Computed values

LDA gives Sc6GeS5 (C2/m) (compare: mixture) a V_LDA of 17.06 Å³/atom and an E_f (LDA) of -1.919 eV atom⁻¹.

LDA predicts that ZrIrZn (Cmcm) (compare: mixture) has a V_LDA of 16.29 Å³/atom and an E_f (LDA) of -0.727 eV atom⁻¹.

LDA predicts that Y4AsTe3 (Cmmm) (compare: mixture) has a V_LDA of 26.43 Å³/atom and an E_f (LDA) of -1.519 eV atom⁻¹.

LDA gives L12 TiCo3 (compare: mixture) a V_LDA of 10.62 Å³/atom, an E_f (LDA) of -0.345 eV atom⁻¹ and a maximum local magnetic moment (LDA) of 0.00 Bohr magnetons. In experiments on it, the volume is 11.80 Å³/atom (diffraction).

LDA predicts that Sc5Sb2 (Cmcm) (compare: mixture) has a V_LDA of 21.78 Å³/atom, an E_f (LDA) of -0.734 eV atom⁻¹ and a maximum local magnetic moment (LDA) of 0.00 Bohr magnetons.

LDA gives Ti2Rh5Al (Pbam) (compare: mixture) a V_LDA of 13.41 Å³/atom and an E_f (LDA) of -0.872 eV atom⁻¹.

LDA gives Lu2W3O12 (Pbcn) (compare: mixture) a V_LDA of 19.49 Å³/atom and an E_f (LDA) of -2.855 eV atom⁻¹.

LDA predicts that UIr3 (Pm-3m) (compare: elements) has a V_LDA of 15.77 Å³/atom, an E_f (LDA) of -0.567 eV atom⁻¹ and a maximum local magnetic moment (LDA) of 0.00 Bohr magnetons. In the lab, UIr3 (Pm-3m) shows a volume of 16.28 Å³/atom (diffraction).